Calculated properties

Q: What does HSE06 give for ordered Mg0.4Hg0.6S (space group No. 119)?
A: The calculated smallest valence-to-conduction band separation at the same k-point is 1.65 eV and the calculated band gap with SOC is 1.64 eV.

Task: estimate the HSE06 result for sodium niobate (NaNbO3) (space group No. 33).
Answer: calculated smallest valence-to-conduction band separation at the same k-point 3.88 eV
Measurements on NaNbO3 (Pbcm) find a smallest direct gap of 4.45 eV (295 K, spectroscopic ellipsometry).

Task: estimate the PBE0 result for Ba7Bi(O2)8 (space group No. 1).
Answer: calculated smallest valence-to-conduction band separation at the same k-point 2.69 eV, D_calc 5.69 g/cm³ and formation energy with respect to competing phases 158 meV/atom

Q: What does r²SCAN+rVV10 give for BiCuMo2O8 (space group No. 12)?
A: The calculated smallest valence-to-conduction band separation at the same k-point is 1.03 eV.

Task: estimate the HSE06 result for Ag2In2Se3S (space group No. 5).
Answer: calculated smallest valence-to-conduction band separation at the same k-point 1.07 eV and calculated band gap with SOC 1.03 eV

Q: What does HSE06 give for CuZn2GaTe4 (space group No. 121)?
A: The calculated smallest valence-to-conduction band separation at the same k-point is 1.68 eV, the calculated band gap with SOC is 1.42 eV, the D_calc is 5.67 g/cm³ and the formation energy with respect to competing phases is 3 meV/atom.

Task: estimate the HSE06 result for Ca3Al3SbSi2O14 (space group No. 150).
Answer: calculated smallest valence-to-conduction band separation at the same k-point 6.13 eV

Q: What does HSE06+D3 give for laurite (ruthenium disulfide)?
A: The calculated smallest valence-to-conduction band separation at the same k-point is 2.37 eV, the calculated band gap with SOC is 1.85 eV, the D_calc is 6.44 g/cm³ and the formation energy with respect to competing phases is -641 meV/atom.
Experiment gives RuS2 (Pa-3) a smallest direct gap of 1.85 eV, a band gap of 1.3 eV (pyrite, indirect, approximate, optical absorption) and a density of 6.248 g/cm³ (pyrite, 298 K, X-ray diffraction).

Task: estimate the HSE06 result for Cd3TeSe2 (space group Cc).
Answer: calculated smallest valence-to-conduction band separation at the same k-point 1.45 eV and calculated band gap with SOC 1.26 eV

Q: What does HSE06 give for InGa3As4 (space group P-43m)?
A: The calculated smallest valence-to-conduction band separation at the same k-point is 1.00 eV and the calculated band gap with SOC is 0.87 eV.
When In0.25Ga0.75As (alloy, F-43m) is measured, the band gap is 1.18 eV (film, strained on GaAs, optical measurement).

Task: estimate the HSE06 result for Ba2AsO3N (space group Pnma).
Answer: calculated smallest valence-to-conduction band separation at the same k-point 4.56 eV and calculated band gap with SOC 4.55 eV

Task: estimate the HSE06 result for TaVO5 (space group No. 62).
Answer: calculated smallest valence-to-conduction band separation at the same k-point 3.68 eV, D_calc 4.53 g/cm³ and formation energy with respect to competing phases -61 meV/atom